First-principles data

Calculations on cerium(IV) germanate [I41/amd] with DFT-r2SCAN yield a magnetic moment of 0.00 μB per atom.

With DFT-r2SCAN, we obtain for the (110) facet of eulytite (bismuth orthosilicate) an ionization energy of 6.50 eV.

With DFT-r2SCAN, we obtain for YZnF5 [C2/c] a volume of 14.5 Å³ per atom.

With r²SCAN+U, we obtain for CrMoO4 [C2/m] a calculated band gap of 1.39 eV.

With DFT-r2SCAN, we obtain for Cu6MnTiSb6F42 [R-3] a bulk modulus of 11 GPa.

Calculations on TiTa2O7 [P-1] with DFT-HSE06 yield an energy above competing phases of -7 meV/atom.

With DFT-r2SCAN, we obtain for Tm5GaTe4 [C2/m] a formation energy of -1.35 eV per atom.

With DFT-r2SCAN, we obtain for Sr10V6O25 [P-6] a volume of 15.9 Å³ per atom.

Calculations on BaAg2GeS4 [I222] with r²SCAN+rVV10 yield a density of 4.93 g/cm³, an energy above competing phases of -33 meV/atom and a cohesive energy of 4.05 eV/atom. In experiments on BaAg2GeS4 (tetragonal, I-42m), the density is 4.93 g/cm³ (calculated from X-ray cell).

With r²SCAN+rVV10, we obtain for Ba5Ir4As4Br2F4 [I4/mmm] a density of 8.03 g/cm³, an energy above competing phases of 23 meV/atom, a cohesive energy of 5.31 eV/atom and a states at Fermi level of 0.28 per eV per atom.

With PBEsol ΔSCF, scaled to measurement, we obtain for Ba3Si2O5Br4 [P4212] (site: Ba1) (remark: in a strongly distorted host) an estimated energy of Ce³⁺'s lowest 4f-5d absorption of 3.88 eV.

With r²SCAN+U, we obtain for KCu3Ni3Sc(P2O7)4 [P2] a density of 3.91 g/cm³ and an energy above competing phases of 50 meV/atom.

With r²SCAN+D4, we obtain for Pt3Ag2B [Cmcm] a bulk modulus of 184 GPa.

With DFT-r2SCAN, we obtain for Li2Ga [P6/mmm] a density of 3.09 g/cm³, a cohesive energy of 2.29 eV/atom and a states at Fermi level of 0.249 per eV per atom.

With the study of a defect (r²SCAN+rVV10, against HSE06's band edges), we obtain for an interstitial H atom in TaBr3Cl [C2/m] a defect's formation energy in mid-gap, under the growth that favours it of 1.31 eV.

Calculations on La2NiGeO6 [P21/c] with r²SCAN+U yield a magnetic moment of 0.00 μB per atom.